Q: What does r2SCAN give for Sr2MnO3 (space group Immm) (+1% [010] uniaxial strain, lateral dimensions fixed) (remark: without LO-TO splitting)?
A: The maximum zone-center phonon frequency (no LO-TO splitting) is 506 cm⁻¹.

Task: estimate the HISS result for IrAgCuAl (space group F-43m) (remark: without LO-TO splitting).
Answer: maximum zone-center phonon frequency (no LO-TO splitting) 280 cm⁻¹

Q: What does PET-MAD-S 1.6 (machine-learned potential) give for ordered PbCdS1.5Se0.5 (space group R-3m) (shear strain of +2.4% between the [1-100] and [0001] directions) (remark: without LO-TO splitting)?
A: The maximum zone-center phonon frequency (no LO-TO splitting) is 257 cm⁻¹.

Task: estimate the SevenNet-l3i5 (machine-learned potential) result for Nb2Ru (space group P4/mmm) (remark: without LO-TO splitting).
Answer: maximum zone-center phonon frequency (no LO-TO splitting) 204 cm⁻¹

Task: estimate the r2SCAN result for HfRuCoGa (space group F-43m) (remark: without LO-TO splitting).
Answer: maximum zone-center phonon frequency (no LO-TO splitting) 230 cm⁻¹

Task: estimate the r²SCAN+D3(BJ) result for NaLiCuPS4 (space group I-4) (biaxially strained by +1.6% in the (001) plane) (remark: without LO-TO splitting).
Answer: maximum zone-center phonon frequency (no LO-TO splitting) 531 cm⁻¹

Q: What does HSE06+D3(BJ) give for ordered In0.5Ga0.5S (space group R3m) (-1% [0001] uniaxial strain) (remark: without LO-TO splitting)?
A: The maximum zone-center phonon frequency (no LO-TO splitting) is 350 cm⁻¹.

Task: estimate the BEEF-vdW result for MgZrZn (space group P4/nmm) (biaxially strained by +3.6% in the (001) plane) (remark: without LO-TO splitting).
Answer: maximum zone-center phonon frequency (no LO-TO splitting) 252 cm⁻¹

Task: estimate the PBEsol result for NiPtAg2O4 (space group P2/m) (+3% [010] uniaxial strain) (remark: without LO-TO splitting).
Answer: maximum zone-center phonon frequency (no LO-TO splitting) 667 cm⁻¹

Q: What does PBEsol give for ScTlSnBr6 (space group P312) (remark: without LO-TO splitting)?
A: The maximum zone-center phonon frequency (no LO-TO splitting) is 228 cm⁻¹.

Q: What does rVV10 give for MoNbS2Se2 (space group P-6m2) (remark: without LO-TO splitting)?
A: The maximum zone-center phonon frequency (no LO-TO splitting) is 375 cm⁻¹.

Q: What does r2SCAN give for ZrAgZn2 (space group Fm-3m) (remark: without LO-TO splitting)?
A: The maximum zone-center phonon frequency (no LO-TO splitting) is 212 cm⁻¹.

Q: What does PBEsol give for ferroelectric LiTaO3 (+3% [0001] uniaxial strain, lateral dimensions fixed) (remark: without LO-TO splitting)?
A: The maximum zone-center phonon frequency (no LO-TO splitting) is 886 cm⁻¹.

Measurements on unstrained HfS2 (P-3m1) find a highest zone-centre phonon of 338 cm⁻¹ (Raman at room temperature).
Task: estimate the r²SCAN+D3(BJ) result for 1T-HfS2 ((0001) plane strained biaxially by +1.5%, remaining dimensions unchanged) (remark: without LO-TO splitting).
Answer: maximum zone-center phonon frequency (no LO-TO splitting) 329 cm⁻¹

Q: What does MACE-MPA-0 (machine-learned potential) give for Ba2TaSnO6 (space group P4/mmm) (+1.5% uniaxial strain along [110]) (remark: without LO-TO splitting)?
A: The maximum zone-center phonon frequency (no LO-TO splitting) is 567 cm⁻¹.

Q: What does HSE06+D3 give for TeAsCl (space group P6_3mc) (-2.4% [1-100] uniaxial strain) (remark: without LO-TO splitting)?
A: The maximum zone-center phonon frequency (no LO-TO splitting) is 273 cm⁻¹.